Simulation summary

| Crystal | Symmetry | Case | Method | Remark | Result | observed |
|---|---|---|---|---|---|---|
| AuCo4Sc | F-43m | Zn at the Au position, 1 of 4 replaced | vdW-DF2 | - | average DOS within approximately ±0.4 eV of the Fermi level 1.280 states/eV per atom; near-EF spin polarization -70.71 %; total magnetization of the cell 21.14 μB; highest spin moment of any atom 1.463 μB | - |
| 4H-niobium(IV) selenide | - | - | optB88-vdW | - | average DOS within approximately ±0.4 eV of the Fermi level 0.757 states/eV per atom | - |
| Ag3Sr5 | Fmmm | La at the Sr position (4-fold site), 1 of 20 replaced | r2SCAN | - | average DOS within approximately ±0.4 eV of the Fermi level 0.728 states/eV per atom | - |
| GaGeMn2 | I4mm | - | HSE06 | - | average DOS within approximately ±0.2 eV of the Fermi level 0.396 states/eV per atom; near-EF spin polarization -38.14 %; highest spin moment of any atom 3.879 μB | - |
| ZrNiGe | Pnma | (001) surface, 7.3 Å film | LDA | doubtful: it includes the strain energy of another functional's geometry | surface energy 2.62 J/m^2 | - |
| D022 tantalum trialuminide | - | - | AM05 | - | average DOS within approximately ±0.4 eV of the Fermi level 0.187 states/eV per atom | - |
| Ni2RhSc3Si3 | Amm2 | - | LDA | doubtful: it includes the strain energy of another functional's geometry | formation energy per atom -0.97 eV atom⁻¹ | - |
| CdSe | Fm-3m | Co substituting for Cd, 1 in 16 | PBEsol | - | substitution energy 1.19 eV | - |
| Sb2S3 (antimony(III) sulfide) | P-1 | Se at the S position (site 1 of 6), 1 of 24 replaced | HSE06+D3(BJ) | - | computed largest gap near EF 2.281 eV; computed highest occupied to lowest unoccupied eigenvalue gap 2.281 eV | undoped Sb2S3 (antimonite, Pnma): band gap 1.7 eV |
| high-pressure clinoenstatite (MgSiO3) | C2/c | H substituting for O (4-fold site), 1 in 24 | r²SCAN+D3(BJ) | doubtful: it includes the strain energy of another functional's geometry | substitution energy 7.76 eV | - |
| Ge4Si3Sn7 | Cm | - | r2SCAN | - | average DOS within approximately ±0.4 eV of the Fermi level 0.090 states/eV per atom | - |
| CsH2AsO4 | Fdd2 | - | M06-SX | - | computed largest gap near EF 6.402 eV; computed highest occupied to lowest unoccupied eigenvalue gap 6.402 eV | - |
| Li4PbS4Se2Sn | Cm | - | PET-OMAD-S (machine-learned potential) | - | bulk modulus B0 30 GPa | - |
| As4BaGe2Sr3 | P21 | - | r2SCAN | - | Ba–neighbour distance averaged over the 7 closest atoms 3.369 angstrom; Sr–neighbour distance averaged over the 7 closest atoms 3.293 angstrom | - |
| IrGaGe2 | Cmcm | (110) surface, 7.1 Å film | BLYP | doubtful: it includes the strain energy of another functional's geometry | surface energy 0.70 J/m^2 | - |
| BaCu2O2 | I41/amd | Rh at the Cu position, 1 of 12 replaced | r²SCAN+D3(BJ) | - | total magnetization of the cell 2 μB; highest spin moment of any atom 1.100 μB | - |
| As2Cs2In2S | - | (110)-oriented film, ca. 12 Å thick, in the ordered crystal's own setting, outermost Cs sites occupied by K | LDA | - | ionisation energy 3.69 eV | - |
| Br2Cs | I4/mmm | - | HISS+SOC | - | computed bandgap 3.54 eV | - |
| MgTiO3 (magnesium metatitanate) | P-1 | - | HSE06 | - | average volume per atom 14.2 Å3/atom | MgTiO3 (R-3): volume 10.25 Å³/atom (diffraction) |
| (11-20) MgPd4Sn2Y surface | R-3m | 11.5 Å thick film | HSE06 | - | computed bandgap 0.00 eV | - |
| PdV2 | Fd-3m | - | PBEsol | - | average DOS within approximately ±0.4 eV of the Fermi level 0.957 states/eV per atom | - |
| (110) Ni2PtRu surface | P4/mmm | 5.6 Å thick film | HSE06 | doubtful | average DOS within approximately ±0.2 eV of the Fermi level 0.665 states/eV per atom | - |
| (010) Mg6SSe5 surface | C2/m | 5.7 Å thick film | optB86b-vdW | doubtful: it includes the strain energy of another functional's geometry | surface energy 1.02 J/m^2 | - |
| Sr6RhSb2 | - | (10-10) film, about 8 Å thick (on the ordered crystal's own axes), with Na for the outermost Sr | HISS+SOC | doubtful | work function Φ 2.42 eV | - |
| Ru4ScSn3 | I4/mmm | - | PET-OMat-S (machine-learned potential) | - | bulk modulus B0 172 GPa | - |
| AlB2-type MgB2 | P6/mmm | Cr substituting for Mg, 1 in 8 | PET-OMat-S (machine-learned potential) | - | substitution energy -0.62 eV | - |
| Al2Co2IrRhTi2 | P-4m2 | Hf at the Ti position, 1 of 8 replaced | PBEsol | - | average DOS within approximately ±0.4 eV of the Fermi level 0.566 states/eV per atom; near-EF spin polarization 28.46 %; total magnetization of the cell 7.315 μB; highest spin moment of any atom 0.889 μB | - |
| GeO8Sn2Zn2 | C2/m | - | PBEsol | - | average electron effective mass 0.27 m₀ | - |
| KO2Rh | R-3m | N at the O position, N doping level: 25% | r2SCAN | doubtful | computed largest gap near EF 0.562 eV | - |
| MgN2Ta | I41/amd | - | r²SCAN+SOC | - | average DOS within approximately ±0.2 eV of the Fermi level 0.200 states/eV per atom | - |
| O7V2Y2 | C2/m | - | r2SCAN | - | highest spin moment of any atom 0.830 μB | - |
| HfTa2Nb5N8 | P1 | neutral Nb-on-Ta antisite (site 1 of 2), 32-atom cell, from the pure elements | r²SCAN+SOC | doubtful: it includes the strain energy of another functional's geometry | ΔEf -0.23 eV | - |